DFT results

| Compound | Symmetry | Case | Method | Calculated band gap [eV] | expt. |
|---|---|---|---|---|---|
| Mg$_3$S$_2$Se | R3m, #160 | - | DFT-HSE06 | 3.83 | - |
| Lu$_3$Se$_2$S | Immm, #71 | keeping the Sc$_3$Se$_2$S lattice | DFT-PBEsol | 0.00 | - |
| Co3PtCu2 | Amm2 | on the lattice of Co3NiCu2 | DFT-HSE06 | 0.00 | - |
| Ge$_3$S$_2$Te$_4$ | P3m1, #156 | keeping the Hf$_3$S$_2$Te$_4$ lattice | r²SCAN+D3(BJ) | 0.00 | - |
| LaYO$_2$Te | I4mm, #107 | -1.6% (001) biaxial strain | r²SCANh | 2.48 | - |
| Sr$_2$TiPbO$_6$ (strontium titanium lead oxide) | R$\bar{3}$, #148 | - | HLE17 | 1.96 | - |
| SrZrF$_6$ (strontium zirconium fluoride) | Fm$\bar{3}$m, #225 | - | TASK | 8.82 | - |
| tetragonal LaVO$_4$ | I4$_1$/amd, #141 | +2.25% biaxial (001) strain at constant perpendicular cell length | DFT-PBEsol | 3.02 | LaVO4 (P21/c): optical gap = 3.4 eV (roughly, from a Tauc plot that assumes an indirect gap, at room temperature, by diffuse reflectance, on a polycrystal) |
| intermetallic TaAl | Pm$\bar{3}$m, #221 | - | DFT-HSE06 | 0.00 | TaAl (phase not stated): band gap = 0 eV (metallic, no gap) |
| Hf2TaSe6 | R-3 | +1.6% biaxial strain in the (0001) plane | rev-vdW-DF2 | 0.00 | - |
| TaS$_2$H | R3m, #160 | - | r²SCAN+D3(BJ) | 2.24 | - |
| In$_5$SnBi$_2$AsTe | P1, #1 | - | DFT-PBEsol | 0.00 | - |
| intermetallic Ti$_4$RuAu | P4/mmm, #123 | - | LAK | 0.00 | - |
| intermetallic HfFePd$_6$ | P4/mmm, #123 | -2.4% (001) biaxial strain | HSE12s | 0.00 | - |
| Pd3Ni3Ag2AuSn6 | R3 | +2% biaxial strain in the (10-10) plane | DFT-r2SCAN | 0.00 | - |
| 6R-TaSe$_2$ | - | +0.5% (0001) biaxial strain | r²SCAN+D3(BJ) | 0.00 | unstrained TaSe2 (P63/mmc): band gap = 0 eV (a metal, no gap) |